ErOs2Si2 [I4/mmm]
functional: PBE
remark: 4f moments left out
magnetic moment per atom: 0.00 μB/atom

Na5Zr2S3 [P-6m2]
functional: r2SCAN
formation energy from the elements: -1.03 eV atom⁻¹

ReGa2Sn [P42/mnm, tetragonal]
functional: PBE
magnetic moment per atom: 0.00 μB/atom

V2WCl7 [Cm, monoclinic]
functional: r²SCAN+U
crystallographic density Dx: 3.69 g cm⁻³

CrMnOsGa [F-43m, cubic]
functional: r2SCAN
maximum local magnetic moment: 3.38 μB
magnetization: 0.02 T
Fermi-level spin polarization magnitude: 79 %
energy advantage of parallel spin alignment over the best alternative arrangement: -370 meV per magnetic atom

CrNbF6 [I4/mmm, tetragonal]
functional: r²SCAN+U
maximum local magnetic moment: 3.11 μB
magnetization: 0.00 T
energy advantage of parallel spin alignment over the best alternative arrangement: -25 meV per magnetic atom

Mg2Ta7H11 [C2/m, monoclinic]
functional: r2SCAN
formation energy from the elements: -0.13 eV atom⁻¹

CsNaH2 [P4/nmm]
functional: HSE06
calculated Eg: 3.74 eV

double perovskite Ba2CeBiO6 [C2/m, monoclinic]
functional: r²SCAN+U
crystallographic density Dx: 7.07 g cm⁻³
energy relative to the most stable decomposition products: 32 meV/atom
density of states at the Fermi level: 0.41 per eV per atom

LiMnCrF6 [P312]
functional: r2SCAN
maximum local magnetic moment: 4.26 μB
magnetization: 0.23 T
energy advantage of parallel spin alignment over the best alternative arrangement: -5 meV per magnetic atom
experiment: LiMnCrF6 (phase not stated): saturation moment per atom = 0.456 μB (4.2 K)

BiSbSi2Se6 [R3]
functional: rev-vdW-DF2
cell volume per atom: 26.9 Å3/atom

Na3YbF6 [P21/c]
functional: r2SCAN
calculated direct band gap: 1.23 eV

Hf3TeSe2S3 [Cc, monoclinic]
functional: r²SCAN+rVV10
cell volume per atom: 25.7 Å3/atom

TlWF6 [R-3m, rhombohedral]
functional: HSE06
calculated direct band gap: 2.06 eV
crystallographic density Dx: 5.65 g cm⁻³

3R-tantalum carbosulfide
functional: PBE
formation energy from the elements: -0.91 eV atom⁻¹

Cs3Ni2O5 [Cm, monoclinic]
functional: r²SCAN+rVV10
remark: the magnetic order is undecided
maximum local magnetic moment: 1.77 μB
magnetization: 0.05 T

Pr3MnBi5 [P63/mcm]
functional: r2SCAN
bulk modulus B0: 55 GPa

WO3 (tungsten trioxide) [I23, cubic]
functional: r²SCAN+rVV10
formation energy from the elements: -2.33 eV atom⁻¹
experiment: WO3 (P21/c): formation enthalpy = -195.7 kcal/mol (298 K)

Ag2TeS [Pca21]
functional: PBE
cell volume per atom: 24.2 Å3/atom

B2 RhGa [Pm-3m]
functional: PBE
formation energy from the elements: -0.66 eV atom⁻¹
experiment: formation enthalpy = -146.4 kJ/mol, or -0.7587 eV/atom (powder, high-temperature direct synthesis calorimetry)

double perovskite AgBa2IO6
functional: PBE
cell volume per atom: 15.6 Å3/atom

cubic dicalcium stannide
functional: PBE
crystallographic density Dx: 3.04 g cm⁻³
energy of cohesion: 2.95 eV atom⁻¹
experiment: Ca2Sn (Pnma): density = 3.47 g/cm³ (single crystal, 273 K)

Sr2Pm4H2O7 [C2/m, monoclinic]
functional: r2SCAN
remark: 4f moments left out
magnetic moment per atom: 0.00 μB/atom

Cs2V2O5 [C2/m, monoclinic]
functional: r2SCAN
crystallographic density Dx: 4.74 g cm⁻³
energy relative to the most stable decomposition products: 43 meV/atom
energy of cohesion: 5.25 eV atom⁻¹

Cs6OI2 [Fm-3m, cubic]
functional: r2SCAN
calculated direct band gap: 0.26 eV

NdTmS3 [P21/m, monoclinic]
functional: r²SCAN+rVV10
elastic shear modulus: 43 GPa
elastic modulus: 112 GPa

Li3Sr4As3F2 [R3m]
functional: r2SCAN
crystallographic density Dx: 4.00 g cm⁻³
energy relative to the most stable decomposition products: 46 meV/atom
energy of cohesion: 3.78 eV atom⁻¹

Cu2Be7Te8 [Imm2]
functional: r2SCAN
magnetic moment per atom: 0.00 μB/atom

Cs2As3 [Fmmm, orthorhombic]
functional: PBE
magnetic moment per atom: 0.00 μB/atom

Mn3RhAl4 [P4/mmm, tetragonal]
functional: r2SCAN
remark: the magnetic order is undecided
magnetic moment per atom: 0.32 μB/atom

Li13Co6RuO20 [P1, triclinic]
functional: r²SCAN+U
calculated Eg: 1.15 eV

MoFeP2 [P63/mmc, hexagonal]
functional: r2SCAN
crystallographic density Dx: 6.62 g cm⁻³
energy relative to the most stable decomposition products: 43 meV/atom
energy of cohesion: 4.80 eV atom⁻¹
density of states at the Fermi level: 0.32 per eV per atom